URhAl (space group P6̄2m, no. 189) by hybrid DFT (HSE06) => magnetization M 0.75 Bohr magnetons per atom; vs observed: saturation moment per atom = 0.35 μB (single crystal, 2 K, SQUID magnetometry)
Mg2ScCrO6 (space group C2/m), on the lattice of Mg2ScMoO6 by DFT (PBEsol) => magnetization M 0.10 Bohr magnetons per atom
Pt3Co3Ni4 (space group P3m1) by hybrid DFT (HSE06) => magnetization M 1.00 Bohr magnetons per atom
ErCoC (space group P4₂/mmc, no. 131), uniaxial strain ∥ [100]: +1.6% by hybrid DFT (HSE06) => magnetization M 1.57 Bohr magnetons per atom
Mn₂Au₃Al (space group P4mm, no. 99) by DFT-LDA => magnetization M 1.30 Bohr magnetons per atom
NdPd₂Sn₂ (space group I4/mmm, no. 139), uniaxial strain ∥ [100]: -3% by DFT (r2SCAN) (remark: doubtful: the cells may be in different spin or electronic states, so their differences needn't come from the stated change) => magnetization M 0.73 Bohr magnetons per atom
CoIrNi2Si4 (space group Pmm2) by DFT-LDA => magnetization M 0.01 Bohr magnetons per atom
AgCo₄Ni₃ (space group P3m1, no. 156) by hybrid DFT (HSE06) (remark: doubtful: the cell isn't fully relaxed) => magnetization M 1.36 Bohr magnetons per atom
Np2Rh2Sn (space group P4/mbm), +2% uniaxial strain along [001] by DFT (r2SCAN) => magnetization M 1.45 Bohr magnetons per atom
Fe₅Ir (space group Amm2, no. 38) by HSEsol (remark: doubtful) => magnetization M 2.47 Bohr magnetons per atom
MgCu2F6 (space group P-31m) by DFT (r2SCAN) => magnetization M 0.22 Bohr magnetons per atom
Co4Rh5Zn (space group P4/mmm) by DFT (r2SCAN) => magnetization M 1.27 Bohr magnetons per atom
BaAg₂CuF₈ (space group I4̄, no. 82), at a pressure of 5 GPa by DFT (PBEsol) => magnetization M 0.07 Bohr magnetons per atom
HfPtMn (space group I4mm) by DFT (PBEsol) => magnetization M 0.00 Bohr magnetons per atom
Y2FeC (space group Immm), spins ferromagnetic by AM05 => magnetization M 0.16 Bohr magnetons per atom
Ni8N (space group Fm-3m), +1.5% uniaxial strain along [001] by LAK => magnetization M 0.56 Bohr magnetons per atom
BaCo2Si (space group P63/mmc), -3.6% biaxial strain in the (0001) plane by DFT-LDA => magnetization M 0.00 Bohr magnetons per atom
CoNi4Cu3 (space group P2/m), +2% biaxial strain in the (001) plane, other dimensions held by hybrid DFT (HSE06) => magnetization M 0.71 Bohr magnetons per atom
manganese telluride (space group P6₃/mmc, no. 194) by TM (remark: not the ground state) => magnetization M 2.05 Bohr magnetons per atom
IrNi₃Co₆Al₂ (space group P3m1, no. 156) by DFT (r2SCAN) => magnetization M 1.00 Bohr magnetons per atom
Co₅PtPdNi₃ (space group Amm2, no. 38) by DFT (PBEsol) => magnetization M 1.14 Bohr magnetons per atom
VFe₂Ge (space group I4/mmm, no. 139) by OFR2 => magnetization M 0.23 Bohr magnetons per atom
KYNiCl₆ (space group P312, no. 149) by hybrid DFT (HSE06) => magnetization M 0.22 Bohr magnetons per atom
RbPrSe2 (space group R-3m), +2.4% biaxial strain in the (10-10) plane by MS1 => magnetization M 0.50 Bohr magnetons per atom
MnFeCo₂Ni₄ (space group Pmm2, no. 25), same cell size and shape as MnFePd₂Ni₄ by optPBE-vdW => magnetization M 1.49 Bohr magnetons per atom
ZnMnSi (space group P4/nmm, no. 129) by OFR2 (remark: not the ground state) => magnetization M 0.63 Bohr magnetons per atom
Mn₂Ga₅ (space group P4/mbm, no. 127), +1.2% isotropic strain within the (110) plane by DFT (r2SCAN) => magnetization M 0.76 Bohr magnetons per atom; vs observed: unstrained Mn2Ga5 (P4/mbm): saturation moment per atom = 0.3871 μB (magnetisation measurement)
Ni₈Mg (space group I4/mmm, no. 139), same cell size and shape as Ni₈Al by HISS => magnetization M 0.62 Bohr magnetons per atom
Fe₄N₃ (space group I4/mmm, no. 139), FM state by hybrid DFT (HSE06) => magnetization M 1.89 Bohr magnetons per atom
C₆H₈Cl₆Cu₂N₄ (space group P1̄, no. 2), -2.4% isotropic strain within the (001) plane by rVV10 (remark: not the ground state) => magnetization M 0.08 Bohr magnetons per atom
potassium hexafluoroiridate(V) (space group R3̄m, no. 166) by LMBJ => magnetization M 0.25 Bohr magnetons per atom
iron monosilicide (space group P6₃/mmc, no. 194), initially wurtzite by DFT (r2SCAN) => magnetization M 0.94 Bohr magnetons per atom; vs observed: FeSi (phase not stated): saturation moment per atom = 0.1 μB (5 K, disordered alloy, per Fe atom, magnetisation measurements)